Computed values

Crystal; Space group; System; expt.; Functional; Remark; Result
YAl₂InN₄; Pmm2, No. 25; -; -; PBE; doubtful; electron band mass 0.16 m0
HfTiNi₂Sn₂; Pmn2₁, No. 31; (100) biaxial strain, ε∥ = +4.5%, ε⊥ = 0; -; PBE; without LO-TO splitting; ω_max(Γ) 216 cm-1
LiRhIn₂; Fm3̄m, No. 225; -; -; r2SCAN; -; average volume per atom 16.9 A^3/atom
In₂O₃; Pbcn, No. 60; +1.5% equibiaxial strain in (001); unstrained In2O3 (R-3c): volume 12.61 Å³/atom (diffraction); r2SCAN; -; average volume per atom 12.6 A^3/atom